Simulation summary

Compound & Space group & Case & Functional & Remark & Mean atomic volume [Å³/atom] & observed \\
\hline
CuPt-ordered In$_{0.5}$Ga$_{0.5}$As & R3m & under biaxial strain of +1.5% in the (0001) plane & r2SCAN+D3(BJ) & - & 25.8 & - \\
YIn2AlO6 & R3 & - & SCAN & - & 12.0 & - \\
ZnMgGe$_{2}$O$_{6}$ & R3 & ε_[0001] = +1.6%, uniaxial & rigid-ion Morse (force field) & - & 9.9 & - \\
VNi4Si10 & R-3m & - & SevenNet-0 (machine-learned potential) & - & 13.7 & - \\
Sn$_{2}$CuAg$_{5}$ & Pmm2 & ε_[100] = +3%, uniaxial & DFT (r2SCAN) & - & 18.2 & - \\
SnTi$_{3}$ & Pm$\bar{3}$m & - & DFT-LDA & - & 16.9 & - \\
alpha-zinc phosphide & P4$_{2}$/nmc & under biaxial strain of -2% in the (100) plane & DFT (PBEsol) & - & 17.4 & unstrained Zn3P2 (P42/nmc): volume 18.59 Å³/atom (diffraction) \\
ZrHfPb$_{2}$O$_{6}$ & I4/m & - & SevenNet-0 (machine-learned potential) & - & 14.4 & - \\
ordered HgS$_{0.5}$Te$_{0.5}$ & P3m1 & under biaxial strain of -0.5% in the (0001) plane & PET-OMat-S (machine-learned potential) & - & 31.7 & - \\
NbTaMgO$_{6}$ & P$\bar{4}$2$_{1}$m & ε_[001] = -2.4%, uniaxial & MACE-MPA-0 (machine-learned potential) & - & 11.7 & - \\
ordered CrSe$_{0.5}$Te$_{0.5}$ & Pmn2$_{1}$ & ε_[100] = +1.6%, uniaxial & MACE-MPA-0 (machine-learned potential) & doubtful & 21.5 & - \\
V (vanadium) & Im$\bar{3}$m & - & DFT-LDA & - & 12.6 & volume 13.72 Å³/atom (diffraction) \\
Re$_{2}$O$_{4}$Cl$_{5}$ & P1 & - & rev-vdW-DF2 & - & 21.8 & volume 22.82 Å³/atom (diffraction) \\
CuSbCl$_{2}$I$_{2}$ & P3m1 & at 2 GPa & PBE+D3(BJ) & - & 26.1 & - \\
cubic potassium manganese trifluoride & - & - & MACE-MPA-0 (machine-learned potential) & not the ground state & 15.6 & volume 14.66 Å³/atom (190 K, diffraction) \\
MoW$_{2}$VSi$_{8}$ & P4/mmm & - & DFT-LDA & - & 12.9 & - \\
Cr$_{2}$YCaO$_{6}$ & Pmn2$_{1}$ & - & PBE+U & - & 11.2 & - \\
PtPdSi & I-4m2 & - & MACE-MPA-0 (machine-learned potential) & doubtful & 15.6 & - \\
Sn$_{2}$PbO$_{3}$ & P4/nmm & - & rev-vdW-DF2 & - & 18.8 & - \\
TiS (titanium(II) sulfide) & P$\bar{6}$m2 & - & LAK & - & 15.3 & TiS (R-3m): volume 14.86 Å³/atom (diffraction) \\
CaZnO2 & I41/amd & - & MACE-MPA-0 (machine-learned potential) & - & 12.2 & - \\
Sn$_{3}$Pb$_{4}$Te$_{7}$ & C2/m & - & DFT (PBE) & - & 34.3 & - \\
hexagonal PbPt & - & under biaxial strain of +0.5% in the (10$\bar{1}$0) plane & DFT (PBEsol) & - & 21.9 & unstrained PbPt (P63/mmc): volume 21.49 Å³/atom (diffraction) \\
Cu (copper) & I4/mmm & - & MEAM (force field) & - & 11.7 & Cu (Fm-3m): volume 11.50 Å³/atom (diffraction) \\
B-niobium(V) oxide & - & - & MACE-MPA-0+D3(BJ) (machine-learned potential) & - & 12.5 & volume 11.91 Å³/atom (diffraction) \\
Sc2GaAlO6 & Cm & at 7.5 GPa & DFT (PBE) & - & 10.8 & - \\
Sc$_{5}$InYN$_{7}$ & Cm & under biaxial strain of -2% in the (001) plane & DFT (PBEsol) & - & 11.5 & - \\
BaSrTi$_{2}$O$_{6}$ (BST50) & P4mm & - & PET-OMAD-S (machine-learned potential) & - & 12.2 & - \\
ZrHf$_{2}$GeO$_{8}$ & Amm2 & - & DFT (PBEsol) & - & 10.8 & - \\
YbSi & Cmcm & - & PET-OMat-S (machine-learned potential) & - & 20.6 & - \\
Cu2NiSb & Fm-3m & - & SevenNet-l3i5 (machine-learned potential) & - & 14.3 & - \\
BaPbZr2O6 & Pmm2 & -0.5% uniaxial strain along [001] & DFT (PBEsol) & - & 14.4 & - \\